Ga1 I3 O9 in P6_3; HSE06 with spin-orbit coupling; HSE06 band-gap energy (SOC included): 4.90 eV; HSE06 spin splitting at the valence band maximum: 11 meV; Rashba parameter at the valence band maximum (HSE06): 0.06 eV Å; fraction of the valence-band-edge spin texture along a single axis (HSE06): 66 %; overall single-axis fraction of the VBM spin texture (HSE06): 36 %; CBM spin splitting (HSE06): 9 meV [experiment: band gap 3.94 eV (powder, optical measurement)]
Ga2 Hf1 Ir1 Li2 Nb1 Pt1 in R3m; HSE06 with spin-orbit coupling; HSE06 band-gap energy (SOC included): 1.61 eV; HSE06 spin splitting at the valence band maximum: 49 meV; HSE06 linear spin-splitting constant α_VBM: 0.35 eV Å; HSE06 Rashba fraction of the VBM spin texture: 0.00 %; CBM spin splitting (HSE06): 157 meV; HSE06 VBM valley splitting: 0.000 meV